{"compound": "LaCo2BP", "space_group": "#107", "system": "neutral phosphorus-on-boron antisite (PB), 25-atom cell, from the pure elements", "method": "MACE-MPA-0 (machine-learned potential)", "formation energy [eV]": -1.01}
{"compound": "YGa4Al", "space_group": "Pmma", "system": "Cd substituting for Al, 1 in 4", "method": "HISS", "density of states within about 0.4 eV of the Fermi level [states/eV per atom]": 0.304}
{"compound": "(100)-oriented Sr2IrO3 surface", "space_group": "#71", "system": "7.3 Å film", "method": "HSEsol", "work function [eV]": 2.20}
{"compound": "AgCuF6", "space_group": "#148", "method": "r2SCAN+rVV10", "largest spin moment on one atom [μB]": 1.088}
{"compound": "Fe2Al3Si", "space_group": "Fd-3m", "system": "Ge substituting for Al, 1 in 12", "method": "PBEsol", "density of states within about 0.4 eV of the Fermi level [states/eV per atom]": 0.590}
{"compound": "Sc2PTe2", "space_group": "#166", "system": "ultrathin sheet, 1 layer", "method": "rVV10", "work function [eV]": 5.55}
{"compound": "ordered Ba0.5Sr0.5Se0.25Te0.75", "space_group": "#65", "method": "LAK", "formation energy [eV/atom]": -2.01}
{"compound": "(11-20)-oriented AgIn3 surface", "space_group": "#187", "system": "4.8 Å film", "method": "PBEsol", "work function [eV]": 4.18}
{"compound": "Ti2GeSi3", "space_group": "Pmm2", "system": "(110) surface, 9.0 Å film", "method": "r2SCAN", "calculated band gap [eV]": 0.00}
{"compound": "(001)-oriented CsVSe2 surface", "space_group": "#15", "system": "10.6 Å film", "method": "r2SCAN", "ionization potential [eV]": 3.97}
{"compound": "BaIn2O4", "space_group": "#227", "method": "PBEsol", "volume [Å³/atom]": 16.0, "lab value": "BaIn2O4 (P21/c): volume 14.68 Å³/atom (diffraction)"}
{"compound": "Ca4SnP", "space_group": "#123", "system": "gallium at the tin position (GaSn), 1 in 4", "method": "r2SCAN", "lattice constant a [Å]": 5.076, "lattice constant c [Å]": 7.131, "mean distance from the doped site to its 8 nearest neighbours [Å]": 3.053, "change in volume per atom [%]": -0.756}